Simulation summary

* rock salt aluminum arsenide, Al-site Cd (CdAl), 1 in 16: r2SCAN a 5.284 Å, doped-site bond distance d_avg, averaged over the 6 nearest neighbours 2.757 Å, volumetric strain based on volume per atom 1.448 %
* α-Sr2VO4: r2SCAN a 3.796 Å, c 12.70 Å [experiment: a = 3.835, c = 12.565 Å (tetragonal K2NiF4-type, ceramic, powder diffraction)]
* rhodium dioxide (RhO2) in P4_2/mnm, No. 136, Rh-site Al (AlRh), 1 in 8: r2SCAN a 4.473 Å, c 3.057 Å, doped-site bond distance d_avg, averaged over the 6 nearest neighbours 1.898 Å, volumetric strain based on volume per atom -1.811 %
* In2GaSb3 in P3m1, No. 156, under +2% of biaxial strain in the (0001) plane ({111} on the underlying cubic axes): PBEsol a 4.607 Å, c 10.95 Å
* NiCu2 in Fm-3m, No. 225, Ni-site Al (AlNi), 1 in 8: r2SCAN a 5.442 Å, doped-site bond distance d_avg, averaged over the 8 nearest neighbours 2.413 Å, volumetric strain based on volume per atom 1.747 %
* LuYGa2O6 in Imm2: r2SCAN a 5.326 Å, unit-cell edge length b 7.709 Å, c 5.319 Å
* InGa3TeSe3 in P3m1, under -0.75% of biaxial strain in the (0001) plane (on the ordered crystal's own axes): PBE+D3(BJ) a 3.883 Å, c 16.51 Å
* silver indium sulfide (AgInS2) in Ama2, No. 40: PBEsol a 8.185 Å, unit-cell edge length b 8.168 Å, c 11.46 Å, volumetric mass density 4.973 g/cm3, mean NN distance 2.452 Å, mean interatomic distance between silver and its 4 nearest neighbouring atoms 2.493 Å [experiment: AgInS2 (chalcopyrite, I-42d): density 4.97 g/cm³]